Computed values

| crystal | symmetry | system | method | mean atomic volume [Å3/atom] | experiment |
|---|---|---|---|---|---|
| ferroelectric lithium tantalate | - | - | MACE-MPA-0 (machine-learned potential) | 10.9 | volume = 10.56 Å³/atom (diffraction) |
| half-Heusler NiMnSb | - | at 10 GPa | PBE | 16.2 | NiMnSb (F-43m) at ambient pressure: volume = 17.29 Å³/atom (diffraction) |
| Ru3NiRh2Al6 | Cmmm | - | r2SCAN | 13.0 | - |
| HfZrGeO6 | P3m1 | - | MACE-MPA-0 (machine-learned potential) | 10.5 | - |
| Co3ZnSi5 | P3m1 | +3.6% biaxial strain in the (0001) plane | PBE | 13.7 | - |
| ordered Sn0.25Si0.25Ge0.5 | Pm | Pm order with 56% unlike pairs | PBE | 25.7 | - |
| Cr2RhB2 | Pnnm | - | PBE | 9.7 | - |
| RbLuO2 | R-3m | - | r2SCAN | 16.4 | volume = 15.98 Å³/atom (diffraction) |
| body-centered cubic nickel | - | - | PBEsol | 10.5 | Ni (Fm-3m): volume = 10.94 Å³/atom (293 K, diffraction) |
| ordered Hf0.5Ti0.5O2 | Pmmn | at 8 GPa | SevenNet-0 (machine-learned potential) | 10.2 | - |
| In3GaN4 | Cm | +2.4% biaxial strain in the (001) plane | PBE | 15.3 | - |
| alpha-lead(II) oxide | - | - | PBE+D3(BJ) | 20.3 | volume = 19.64 Å³/atom (diffraction) |
| Li2BiCl5 | I4/m | - | SevenNet-l3i5+D3(BJ) (machine-learned potential) | 23.9 | - |
| thortveitite-type scandium disilicate | - | - | PBEsol | 11.5 | volume = 11.47 Å³/atom (diffraction) |
| TiNbSi4 | F222 | - | MACE-MPA-0 (machine-learned potential) | 14.5 | - |
| Te | Pm-3m | -3.6% biaxial strain in the (001) plane | PBE | 31.5 | unstrained Te (P3121): volume = 34.00 Å³/atom (diffraction) |